vdW-DF-cx predicts that Cl2Co [P-3m1, trigonal] (remark: without LO-TO splitting) has a top zone-centre optical mode of 268 1/cm.
MACE-MPA-0+D3(BJ) (machine-learned potential) gives Mo2SSe2Te [P3m1] (-1.6% biaxial strain in the (0001) plane) (remark: without LO-TO splitting) a top zone-centre optical mode of 424 1/cm.
PET-OMat-S (machine-learned potential) predicts that a two-dimensional crystal of PtS2Se2Zr (remark: without LO-TO splitting) has a top zone-centre optical mode of 358 1/cm.
SevenNet-l3i5 (machine-learned potential) predicts that GaO5ScSn [P2/m, monoclinic] (remark: without LO-TO splitting) has a top zone-centre optical mode of 719 1/cm.
Experiment gives CdS (F-43m) a highest zone-centre phonon of 246 cm⁻¹ (film, 4.1 nm, 100 K, in situ resonant Raman). PBE gives zinc-blende CdS [F-43m] (at 1 GPa) (remark: without LO-TO splitting) a top zone-centre optical mode of 225 1/cm.
r2SCAN+D3(BJ) gives ordered Sc0.6In0.4N [I4/mmm, tetragonal] (+1.5% biaxial strain in the (001) plane) (remark: without LO-TO splitting) a top zone-centre optical mode of 661 1/cm.
r2SCAN gives ordered Ba0.75Sr0.25Te [Pm-3m, cubic] (remark: without LO-TO splitting) a top zone-centre optical mode of 109 1/cm.
PET-MAD-S 1.6 (machine-learned potential) predicts that Ga2N3Y [Cm, monoclinic] (remark: without LO-TO splitting) has a top zone-centre optical mode of 699 1/cm.
r2SCAN gives antiperovskite InLa3N (-1% biaxial strain in the (001) plane) (remark: without LO-TO splitting) a top zone-centre optical mode of 311 1/cm.
PBEsol predicts that F12GaRb4V [P-3m1, trigonal] (-1.5% uniaxial strain along [0001]) (remark: without LO-TO splitting) has a top zone-centre optical mode of 685 1/cm.
MACE-MPA-0 (machine-learned potential) predicts that BiRuO3 [R3m] (remark: without LO-TO splitting) has a top zone-centre optical mode of 552 1/cm.
PET-OMAD-S (machine-learned potential) predicts that Ga3AlAs4 [Pmm2] (-2% biaxial strain in the (100) plane) (remark: without LO-TO splitting) has a top zone-centre optical mode of 365 1/cm.
LDA gives Ag2MnNi [P4/mmm, tetragonal] (remark: without LO-TO splitting) a top zone-centre optical mode of 222 1/cm.
PET-OMAD-S+D3(BJ) (machine-learned potential) gives AsGaIn2Sb2 [Imm2, orthorhombic] (remark: without LO-TO splitting) a top zone-centre optical mode of 231 1/cm.
PBE+D3(BJ) predicts that rock-salt LaAs [Fm-3m] (-1.2% biaxial strain in the (001) plane) (remark: without LO-TO splitting) has a top zone-centre optical mode of 151 1/cm.
PET-OMat-S (machine-learned potential) predicts that Be4CdSe5 [I-4m2, tetragonal] (remark: without LO-TO splitting) has a top zone-centre optical mode of 568 1/cm.
vdW-DF-C09 predicts that orthorhombic CaCl2 [Pnnm, orthorhombic] (remark: without LO-TO splitting) has a top zone-centre optical mode of 250 1/cm.
PBEsol predicts that LiLaIn6 [P4/mmm] (+3% uniaxial strain along [110], other dimensions held) (remark: doubtful: the k-mesh, or the interpolation on it, may be too coarse; without LO-TO splitting) has a top zone-centre optical mode of 216 1/cm.
SevenNet-0+D3(BJ) (machine-learned potential) predicts that LuRbSe2 [R-3m, rhombohedral] (+1.5% uniaxial strain along [0001]) (remark: without LO-TO splitting) has a top zone-centre optical mode of 166 1/cm.
MACE-MPA-0 (machine-learned potential) predicts that NbCo6Ge6 [P6/mmm] (remark: without LO-TO splitting) has a top zone-centre optical mode of 322 1/cm.
PBEsol predicts that AlN2Ti [P3m1, trigonal] (remark: without LO-TO splitting) has a top zone-centre optical mode of 754 1/cm.
PBE gives AlCu2InO4 [P-3m1, trigonal] (remark: without LO-TO splitting) a top zone-centre optical mode of 718 1/cm.
When InN (F-43m) is measured, the highest zone-centre phonon is 457 cm⁻¹ (film, Raman scattering). PBE+D3 predicts that zinc-blende InN (remark: without LO-TO splitting) has a top zone-centre optical mode of 446 1/cm.
MACE-MPA-0 (machine-learned potential) gives CHf5N4 [R-3m, rhombohedral] (remark: without LO-TO splitting) a top zone-centre optical mode of 501 1/cm.
PET-OMat-S (machine-learned potential) predicts that Cs2SnBr3I3 [Fmm2] (remark: without LO-TO splitting) has a top zone-centre optical mode of 186 1/cm.
PET-MAD-S 1.6+D3(BJ) (machine-learned potential) predicts that BInNP [P3m1, trigonal] (remark: without LO-TO splitting) has a top zone-centre optical mode of 900 1/cm.
PBEsol gives half-Heusler BiPtY (remark: without LO-TO splitting) a top zone-centre optical mode of 164 1/cm.
r2SCAN predicts that hexagonal close-packed Zr (remark: without LO-TO splitting) has a top zone-centre optical mode of 144 1/cm.
When unstrained Si (Fd-3m) is measured, the highest zone-centre phonon is 520 cm⁻¹ (Raman scattering). LDA gives Si-III (+2% biaxial strain in the (001) plane) (remark: without LO-TO splitting) a top zone-centre optical mode of 455 1/cm.
PBEsol gives Al2Ru [P-3m1, trigonal] (remark: without LO-TO splitting) a top zone-centre optical mode of 350 1/cm.
SevenNet-0 (machine-learned potential) gives HfMgO3 [I4/mcm, tetragonal] (remark: without LO-TO splitting) a top zone-centre optical mode of 902 1/cm.
SevenNet-l3i5 (machine-learned potential) gives CoCuAl2 [P4/mmm] (remark: doubtful: it relaxed to a cell whose proportions differ from the given one's by over 8%; without LO-TO splitting) a top zone-centre optical mode of 320 1/cm.